Computed values

Measurements on PrCrO3 (Pm-3m) find a volume of 11.77 Å³/atom (diffraction).
Task: estimate the r2SCAN+U result for orthorhombic praseodymium chromite.
Answer: volume 12 Å³/atom

Task: estimate the derived from HSE06, and from the study of a defect (r2SCAN, against HSE06's band edges, with one trapped carrier's self-interaction removed) result for lithium at the cadmium position (Li_{Cd}) in sodium cadmium aluminum oxide (NaCd₂AlO₄) (Pmn2₁, No. 31).
Answer: distance of the dopant's acceptor level from the nearer band edge 1.22 eV